{"compound": "3R-WS2", "space_group": "No. 160", "system": "under uniaxial strain of -0.8% in the [1-100] direction", "lab value": "unstrained WS2 (R3m): volume = 17.74 Å³/atom (diffraction)", "method": "optB88-vdW", "V/N [Å3/atom]": 18.2}
{"compound": "Nb2WMo", "space_group": "Fm-3m", "method": "MS0", "V/N [Å3/atom]": 16.5}